AM05 predicts that Cd3GeN (Pm-3m) has a density of states within about 0.2 eV of the Fermi level of 0.476 states/eV per atom. r2SCAN meta-GGA predicts that BeCdHgSe3 (Imm2) has a volume of 24.7 Å³/atom. DFT (PBEsol) predicts that Sr2Zn (I4/mmm) has a lowest optical phonon at the zone centre (negative if imaginary) of 75.67 cm⁻¹, a resistivity from phonons at 300 K (in the basal plane) of 20.50 μΩ cm, a resistivity from phonons at 300 K (along c) of 20.58 μΩ cm, an electron-phonon coupling constant λ of 0.252 and an electrons' mean free path at 300 K of 10.14 nm. HSE06 hybrid DFT predicts that Ti2NbCu (Fm-3m) has an elastic constant C44 of 61.77 GPa, a Poisson's ratio (Hill average) of 0.320, a longitudinal speed of sound in a polycrystal of 5.687 km/s, a transverse speed of sound in a polycrystal of 2.928 km/s and an elastic Debye temperature of 391.2 K. r2SCAN0 predicts that CdMg3S3Se (Pmm2) has a calculated smallest direct gap of 4.473 eV. PET-MAD-S 1.6 (machine-learned potential) predicts that Al3As2SbSe3Zn3 (Cm) has a bulk modulus of 58 GPa. DFT (PBEsol) predicts that Ag2RuBr6 (Fm-3m) (on the lattice of K2RuBr6) has a density of states within about 0.2 eV of the Fermi level of 0.469 states/eV per atom, a spin polarisation near the Fermi level of -87.10 % and a largest spin moment on one atom of 1.276 μB. DFT-LDA predicts that 1T-titanium disulphide has a volume of 17.3 Å³/atom. When it is measured, the volume is 18.96 Å³/atom (diffraction). HSE06 hybrid DFT predicts that Cr7Al2 (P-3m1) has a formation energy of 0.75 eV/atom. HSE06+D3(BJ) gives Ge2SSe3 (Cm) a formation energy of -0.30 eV/atom. HSE06 hybrid DFT predicts that PbO2 (plumbic oxide) (I4/m) (uniaxially strained by -4.5% along [110]) has a calculated band gap of 1.51 eV. In the lab, unstrained PbO2 (β, P42/mnm) shows an optical gap of 1.7 eV. HSE06 hybrid DFT gives In2Ga3AlAs6 (P-4m2) a calculated smallest direct gap of 1.031 eV.